Calculated properties

| Formula | Symmetry | System | Method | Result | experiment |
|---|---|---|---|---|---|
| K4Si2As3P | No. 8 | - | vdW-DF3-opt1 | energy of mixing from K2SiP2 and K2SiAs2 in the Ibam structure 1.457 meV/atom | - |
| β-RbCO2 | - | - | r²SCAN+D3(BJ) | volume 15.7 Å³/atom | volume 16.09 Å³/atom (diffraction) |
| Mg6Si2N | Fm-3m | (111) surface, 9.8 Å film | HSE06 | ionization energy 4.11 eV | - |
| Sn4S5SeTe2 | No. 6 | substitutional Cl on the S site (site 5 of 5), on 1 of 10 sublattice sites | r²SCAN+D3(BJ) | density of states within about 0.4 eV of the Fermi level 0.236 states/eV per atom | - |
| iron gallium silicide Fe3Ga2Si4 | No. 63 | - | r2SCAN | formation energy -0.14 eV/atom | - |
| lithium copper chloride Li3CuCl4 | No. 160 | (11-20) slab, film 3.8 angstroms in thickness | HLE16 | ionization energy 7.79 eV | - |
| Ta-Ni compound Ta8Ni | No. 139 | (1 1 0) slab, film 6.7 angstroms in thickness | r²SCAN+rVV10 | surface energy 3.10 J/m2 | - |
| Mg5Sc3 | I4/mmm | (100) surface, 7.5 Å film | r2SCAN | calculated band gap 0.00 eV | - |
| Zr-Nb-Mn compound ZrNb4Mn5 | No. 123 | - | MACE-MPA-0 (machine-learned potential) | elastic constant C44 56.10 GPa; Poisson's ratio (Hill average) 0.338; longitudinal speed of sound in a polycrystal 6.031 km/s; transverse speed of sound in a polycrystal 2.984 km/s; elastic Debye temperature 406.2 K | - |
| Ag-Zn-Ga compound Ag3Zn3Ga2 | No. 12 | (0 1 0) slab, film 5.1 angstroms in thickness | PBEsol | density of states within about 0.2 eV of the Fermi level 0.337 states/eV per atom | - |
| cadmium aluminum bismuth oxide Cd2AlBiO6 | No. 146 | neutral Bi-site vacancy, supercell of 40 atoms | r2SCAN | calculated widest gap near the Fermi level 0.335 eV; calculated gap between filled and empty levels 0.335 eV | - |
| zirconium titanium palladium telluride Zr2TiPdTe8 | - | neutral antisite Ti on the Zr sublattice (site 2 of 2) in a sheet, supercell of 36 atoms | HSE06 | work function 4.79 eV | - |